First-principles data

| crystal | space group | system | method | remark | result | measured |
|---|---|---|---|---|---|---|
| Co₂NiSi₆ | I4/mmm | +1% uniaxial strain parallel to [100] | GGA-PBE | - | c-axis length 16.05 angstrom; density 4.901 g/cm³; average nearest-neighbor distance 2.315 angstrom; minimum first-shell coordination distance d_min of Si 2.301 angstrom; longest Si bond length in the first coordination shell 2.352 angstrom; strain averaged over the two transverse directions -0.289 % | - |
| ordered In₀.₇₅Ga₀.₂₅N | P6₃mc | -1% (101̄0) biaxial strain | LDA | - | c-axis length 5.487 angstrom; density 7.051 g/cm³; average nearest-neighbor distance 1.999 angstrom; minimum first-shell coordination distance d_min of Ga 1.916 angstrom; longest Ga bond length in the first coordination shell 1.950 angstrom; out-of-plane strain ε_⊥ for the (101̄0) orientation 0.873 % | - |
| LaPd₂Ge₂ | I4/mmm | +2% uniaxial strain parallel to [100] | r²SCAN | - | c-axis length 10.03 angstrom; density 8.409 g/cm³; average nearest-neighbor distance 2.679 angstrom; minimum first-shell coordination distance d_min of La 3.313 angstrom; longest La bond length in the first coordination shell 3.375 angstrom; strain averaged over the two transverse directions -0.574 % | unstrained LaPd2Ge2 (CeAl2Ga2 type, I4/mmm): a = 4.338, c = 10.063 Å |
| K₂Zn₃N₂Te | P6/mmm | at 1 GPa | LDA | doubtful | c-axis length 5.666 angstrom | - |
| Ga6Al2TeSe7 | P3m1 | +0.5% biaxial strain in the (10-10) plane | r2SCAN+D3(BJ) | - | c-axis length 32.64 angstrom; density 4.694 g/cm³; average nearest-neighbor distance 2.462 angstrom; minimum first-shell coordination distance d_min of Al 2.450 angstrom; longest Al bond length in the first coordination shell 2.484 angstrom; out-of-plane strain ε_⊥ for the (101̄0) orientation -0.179 % | - |
| bismuth orthovanadate | P4̄m2 | at 10 GPa | GGA-PBE | doubtful | c-axis length 5.803 angstrom | - |
| Sr₂In₂AlPb | P3m1 | - | GGA-PBE | doubtful | c-axis length 8.610 angstrom | - |
| BaCa₂PbO | P4/mmm | -0.5% (100) biaxial strain | GGA-PBE | - | c-axis length 5.383 angstrom; density 5.383 g/cm³; average nearest-neighbor distance 2.754 angstrom; minimum first-shell coordination distance d_min of Ca 2.501 angstrom; longest Ca bond length in the first coordination shell 2.524 angstrom; out-of-plane strain ε_⊥ for the (100) orientation 0.426 % | - |
| PtTe2 | P-3m1 | -1.5% biaxial strain in the (10-10) plane | GGA-PBE | - | c-axis length 5.302 angstrom; density 9.813 g/cm³; average nearest-neighbor distance 2.714 angstrom; minimum first-shell coordination distance d_min of Pt 2.714 angstrom; longest Pt bond length in the first coordination shell 2.730 angstrom; out-of-plane strain ε_⊥ for the (101̄0) orientation 0.898 % | unstrained PtTe2 (Cd(OH)2 type, P-3m1): a = 4.026, c = 5.221 Å (293 K, X-ray powder diffraction); unstrained PtTe2 (moncheite, P-3m1): density 10.16 g/cm³ |
| CrNb3S6 | P6322 | +1% biaxial strain in the (10-10) plane | GGA-PBEsol | - | c-axis length 12.00 angstrom; density 5.095 g/cm³; average nearest-neighbor distance 2.404 angstrom; minimum first-shell coordination distance d_min of S 2.378 angstrom; longest S bond length in the first coordination shell 2.494 angstrom; out-of-plane strain ε_⊥ for the (101̄0) orientation -0.428 % | unstrained CrNb3S6 (hexagonal Nb3CoS6 type, P6322): a = 5.741, c = 12.101 Å (powder x-ray diffraction) |
| BaSr₂Ru₃O₉ | P4/mmm | -1% uniaxial strain parallel to [100] | GGA-PBE | - | c-axis length 12.00 angstrom; density 6.623 g/cm³; average nearest-neighbor distance 2.147 angstrom; minimum first-shell coordination distance d_min of Ba 2.817 angstrom; longest Ba bond length in the first coordination shell 2.901 angstrom | - |
| GaAlNP | P3m1 | -1% (101̄0) biaxial strain | GGA-PBEsol | - | c-axis length 5.758 angstrom; density 3.850 g/cm³; average nearest-neighbor distance 2.024 angstrom; minimum first-shell coordination distance d_min of Al 1.878 angstrom; longest Al bond length in the first coordination shell 1.878 angstrom; out-of-plane strain ε_⊥ for the (101̄0) orientation 1.020 % | - |